DFT results

Calculations on Cd_{Hg} (2-fold site) in Hg3PI3 in Pm, no. 6 (1 out of 12) with HSE06 yield a calculated largest eigenvalue gap in the neighborhood of the Fermi level of 1.675 eV and a calculated E_LUMO − E_HOMO of 1.675 eV.
Calculations on Ti4Nb3Pt2 in P-3m1, no. 164 with PET-OMat-S (machine-learned potential) yield a lowest optical phonon frequency at Γ (imaginary shown as negative) of 91.32 cm⁻¹.
With r²SCAN, we obtain for BaPd2P4 in I4/mmm, no. 139 a cell parameter a of 6.844 angstrom, a lattice parameter c of 5.963 angstrom, a mass per unit volume of 5.636 g/cm3, a mean distance to the closest neighbouring atom of 2.418 angstrom and a min. internuclear distance of 2.194 angstrom. Experiment gives it a = 6.831, c = 5.936 Å (single crystal, single-crystal X-ray diffraction).
Calculations on Y2Sc2CdIn11 in Cm, no. 8 (distant pair) with r²SCAN yield a d_min(Cd–Cd) of 5.594 angstrom.
Calculations on a (110)-oriented surface of MgS2 in Pa-3, no. 205 (slab thickness = 8.6 Å) with PBEsol+D3 yield a CBM depth below vacuum of 3.3 eV.
Calculations on V4Ga3Si5 in P1, no. 1 with WC (remark: doubtful: it includes the strain energy of another functional's geometry) yield a formation energy referenced to the Fddd phases of VGa2 and VSi2 of -5.467 meV atom⁻¹.
Calculations on ZnIr2Sn2 in P-3m1 with r²SCAN yield an average volume per atom of 18 A^3/atom.
Calculations on neutral Al_{i} in LaAg2Al3 in P6/mmm, no. 191 (36 atoms per supercell, pure elements as reference) with TM (remark: doubtful: it includes the strain energy of another functional's geometry) yield a defect formation energy of 1.7 eV.
With rVV10+SOC, we obtain for a two-dimensional crystal of PuBr3 in Cmcm, no. 63 (2-layer) (remark: doubtful) a vacuum work function of 5.6 eV.
Calculations on a neutral Te interstitial in Co2PtTe4 in Fd-3m (28-atom cell, from the pure elements) with PET-OMat-S (machine-learned potential) yield a defect formation energy of 2.4 eV.
Calculations on Au substituting for Cu (4-fold site) in alpha-Cu3V2O8 in P-1 (1 in 6) with HSE06 yield a calculated largest eigenvalue gap in the neighborhood of the Fermi level of 2.116 eV, a calculated E_LUMO − E_HOMO of 0.419 eV, a total spin magnetic moment of the cell of 4 Bohr magnetons and a max. atomic spin moment ms of 0.754 Bohr magnetons. As measured, undoped Cu3V2O8 (P-1) has a band gap of 2.18 eV (powder, diffuse reflectance).
Calculations on Sr4RuGaO8 in Cmmm, no. 65 with vdW-DF (remark: not the ground state) yield a max. atomic spin moment ms of 1.791 Bohr magnetons.